compound & symmetry & system & functional & remark & theoretical Eg [eV] & lab value \\
\hline
Cu₃AsSe₄ & Pmn2₁, #31 & - & r2SCAN & - & 0.0 & Cu3AsSe4 (I-42m): band gap 0.88 eV (298 K) \\
Sr₃MoO₆ & P2₁/c, #14 & - & HSE06 & - & 3.7 & - \\
NbNi₇ & Fm-3m, #225 & - & OFR2 & - & 0.0 & - \\
SnO & Pmn21 & -1.5% biaxial strain in the (100) plane, other dimensions held & RS-DDH & - & 2.0 & unstrained SnO (P4/nmm): band gap 0.7 eV \\
Cs₂Ag₂HfSe₄ & C222, #21 & - & PBEsol & - & 1.8 & - \\
Be₂F₃I & Cm, #8 & under uniaxial strain of +1.5% in the [010] direction & GLLB-SC & - & 8.7 & - \\
Sc2STe2 & R-3m & - & r2SCAN+rVV10 & doubtful: the gap is so narrow that the bands may be crossed or inverted & 0.1 & - \\
C₁₂H₁₆CdN₂S₈ & C2/m, #12 & - & r2SCAN0 & - & 3.3 & - \\
Ti₂CoPd & P4/mmm, #123 & - & HSE06 & - & 0.0 & - \\
C₁₈H₁₀Cl₂O₂S₂ & P-1, #2 & - & HSE06+D3(BJ) & - & 2.0 & optical gap 2.08 eV (295 K, optical spectroscopy) \\
Sr2Nb2O7 & Cmc21 & -0.8% uniaxial strain along [001] & HSE06 & - & 4.1 & unstrained Sr2Nb2O7 (layered perovskite, Cmc21): band gap 3.9 eV \\
Bi₂Se₃ & R-3m, #166 & external pressure of 2 GPa & LAK & - & 0.0 & Bi2Se3 (tetradymite, R-3m) at ambient pressure: band gap 0.27 eV (298 K) \\
NaLiGeTeO₆ & R3, #146 & under biaxial strain of -2% in the (0001) plane & evGW0@r2SCAN & - & 7.0 & - \\
Na₂TiF₆ & P-31m, #162 & - & rMS-RPBEl & - & 5.2 & - \\
Cd3CaO4 & Cmmm & +1% biaxial strain in the (001) plane & HSE06 & - & 1.5 & - \\
InGa₄N₅ & Cm, #8 & - & HSE06 & - & 2.3 & In0.20Ga0.80N (alloy, P63mc): band gap 2.4 eV (film, 298 K, n-type, corrected for Fermi energy using interpolated electron mass, resonant Raman scattering) \\
NbWMoS₆ & P3m1, #156 & under uniaxial strain of -3% in the [11-20] direction & rVV10 & - & 0.0 & - \\
Ag₆AsPO₈ & R3, #146 & under biaxial strain of -1.5% in the (10-10) plane & evGW0@r2SCAN & - & 1.8 & - \\
BaY₂Hg₄ & Immm, #71 & - & PBEsol & - & 0.0 & - \\
YCoNi₃Sn₆ & Cm, #8 & under biaxial strain of -3% in the (001) plane & HSE06 & - & 0.0 & - \\
KB₃S₅ & P1, #1 & - & r2SCAN50 & - & 6.3 & - \\
NpRh₂Ge₂ & I4/mmm, #139 & +4.5% [001] uniaxial strain, lateral dimensions fixed & HSE06 & - & 0.0 & - \\
Mo₄Se₃Te₅ & Cm, #8 & - & HSE06 & - & 1.2 & - \\
SiC₇ & Cm, #8 & - & PBEsol & - & 1.5 & - \\
beta-MoSi₂ & P6₂22, #180 & -1.5% [11-20] uniaxial strain, lateral dimensions fixed & r2SCAN & doubtful: the gap is so narrow that the bands may be crossed or inverted & 0.1 & - \\
SiGe7 & P-4m2 & at 3 GPa & B3PW91 & - & 1.3 & - \\
CuInSn2O6 & R3 & -3% uniaxial strain along [0001] & HSE06 & doubtful & 0.4 & - \\
YCuPbS₃ & P2₁/m, #11 & - & PBEsol & doubtful: it relaxed to a cell whose proportions differ from the given one's by over 8% & 1.5 & - \\
C6H8P2O4S & P21/m & - & TASK & - & 1.9 & - \\
MoPt3Cu2 & P4/mmm & +1% biaxial strain in the (001) plane & HSE06 & - & 0.0 & - \\
C₈H₁₀BrNO & P-1, #2 & - & rVV10 & - & 2.4 & - \\
Cu₇Ni & Fm-3m, #225 & - & PBEsol & - & 0.0 & - \\